1. tetragonal Hg2GeSiAs4 [No. 82], under uniaxial strain of +2% in the [001] direction: r²SCAN mean transverse strain ε_trans -0.687 %
2. hexagonal Ta2MoN3 [No. 190]: GGA-PBEsol atomic volume 11.0 Å^3/atom
3. moncheite (PtTe2), -0.8% (0001) biaxial strain: GGA-PBEsol (remark: doubtful: it relaxed to a cell whose proportions differ from the given one's by over 8%; without LO-TO splitting) highest optical phonon frequency at Γ 174 cm⁻¹
4. orthorhombic YGaAl2N4 [No. 25], with the lattice vectors of ScGaAl2N4: DD-r²SCANH theoretical direct gap Eg,dir 4.281 eV
5. monoclinic Sr2Ge4Sb3As [No. 8]: AM05 ΔEf -0.35 eV atom⁻¹
6. tetragonal LaY5Al4 [No. 123]: r²SCAN ΔEf -0.37 eV atom⁻¹
7. Li2BiSbSe4 [P2/m]: r²SCAN+D3(BJ) theoretical energy gap 1.07 eV
8. CaAs2 [P21/m]: MS2 (remark: doubtful: it includes the strain energy of another functional's geometry) ΔEf -0.79 eV atom⁻¹
9. hexagonal AgRhO2 [No. 194]: HSE theoretical energy gap 2.18 eV; vs measured: AgRhO2 (R-3m): optical gap = 1.7 eV (the onset of absorption, at an unstated temperature, by diffuse reflectance, on a powder in KBr)
10. rhombohedral CsSbCl6 [No. 148]: PET-OMat-S (machine-learned potential) (remark: without LO-TO splitting) highest optical phonon frequency at Γ 308 cm⁻¹
11. ScAg2Ga [P4/mmm]: HSE theoretical energy gap 0.00 eV
12. Nb2SnS2Se4 [P3m1]: rev-vdW-DF2 atomic volume 22.6 Å^3/atom
13. tetragonal Sc2ZrInN [No. 123]: r²SCAN+rVV10 atomic volume 17.7 Å^3/atom
14. trigonal MnBi2O6 [No. 162]: r²SCAN (remark: not the ground state) ΔEf -1.10 eV atom⁻¹
15. orthorhombic Mo2IrCuAl2 [No. 22]: HSE wavenumber of the lowest-lying optical phonon at the Brillouin zone centre (negative if imaginary) 93.64 cm⁻¹
16. orthorhombic SrPdH4 [No. 71]: HSEsol theoretical direct gap Eg,dir 3.174 eV, hole eff. mass (directional harmonic avg.) 0.583 m₀, Hill shear modulus 18.33 GPa, VRH Young's modulus 47.78 GPa, VRH Poisson's ratio 0.303, isotropic aggregate VP 3.762 km s⁻¹
17. trigonal Cd3BeS3Te [No. 156]: r²SCAN ΔEf -0.67 eV atom⁻¹
18. InAl3Sb2P2 [P3m1], +1.5% uniaxial strain along [1-100]: HSE atomic volume 26.2 Å^3/atom
19. rhombohedral K2BaMo2O8 [No. 166], under uniaxial strain of -1% in the [1-100] direction: r²SCAN theoretical direct gap Eg,dir 5.026 eV
20. tetragonal InAl4As4Sb [No. 119]: r²SCAN wavenumber of the lowest-lying optical phonon at the Brillouin zone centre (negative if imaginary) 55.63 cm⁻¹, mean clamped-ion dielectric constant 9.345, static refractive index n(0) averaged over directions 3.057
21. RbK2AgO2 [I4/mmm]: GGA-PBEsol ΔEf -0.95 eV atom⁻¹
22. Cd3ZnSTe3 [R3m], -3% biaxial strain in the (11-20) plane: TM theoretical direct gap Eg,dir 0.470 eV
23. rhombohedral Ba3W2O9 [No. 166]: GGA-PBEsol atomic volume 13.9 Å^3/atom; vs measured: Ba3W2O9 (R-3c): volume = 14.80 Å³/atom (diffraction)
24. tetragonal K2CdSnS4 [No. 82], under 1 GPa pressure: optB88-vdW atomic volume 27.7 Å^3/atom